Calculated properties

* Sc2AlGa (space group P4/mmm), on the lattice of Sc2ZnGa: r2SCAN basal-plane resistivity scaling figure of merit (ρ0λ) 19.42 10⁻¹⁶ Ω m², c-axis resistivity scaling figure of merit (ρ0λ) 19.17 10⁻¹⁶ Ω m²
* CuSO4 (space group I-4): r2SCAN mean atomic volume 12.7 Å3/atom; vs experimental value: CuSO4 (Pnma): volume 11.36 Å³/atom (diffraction)
* InLa₃Mg₂ (space group Cmmm, orthorhombic): r2SCAN length of lattice vector a 5.576 Å, b-axis length 16.82 Å, c-axis lattice parameter 4.012 Å, density ρ 5.118 g/cm^3, average distance from each atom to its closest neighbor 3.415 Å
* Hg₂MgTe₄Zn (space group R3m, rhombohedral): HSE06 (remark: without LO-TO splitting) highest-frequency Γ mode without LO–TO splitting 263 1/cm
* AgAuO₂Pb (space group C2/c, monoclinic): MACE-MPA-0 (machine-learned potential) E_f -0.62 eV/atom
* CdMgSe₆Zn₄ (space group Pmm2, orthorhombic): PBEsol me* 0.10 mₑ
* AlHfIrOs (space group F-43m, cubic): vdW-DF E_f -0.84 eV/atom
* N₄YZr₃ (space group Pm-3m, cubic): PBEsol e-ph coupling constant 0.598, electronic mean free path at T = 300 K 6.555 nm
* Ga₂Ir₃Zn (space group P4/mmm, tetragonal): r2SCAN mean atomic volume 13.7 Å3/atom
* CoIrNbRu (space group Pmmm, orthorhombic), biaxial ε∥ = -1.6%, (001) plane: HSE03+SOC mean atomic volume 13.3 Å3/atom
* Ca₃Cu₂Ga (space group P4/mmm, tetragonal): HSE06 N(E) within ~0.2 eV of EF 0.618 states/eV per atom, polycrystalline shear modulus in the Voigt-Reuss-Hill approximation 19.77 GPa, Young's modulus E in the Hill approximation 49.92 GPa, elastic stiffness coefficient c11 55.32 GPa, elastic stiffness coefficient c12 18.79 GPa, elastic stiffness coefficient c13 28.27 GPa
* As₂Cr₃O₂Sr₂ (space group I-4m2, tetragonal), under biaxial strain of -3% in the (001) plane, other dimensions fixed: HSE06 calculated Eg 0.00 eV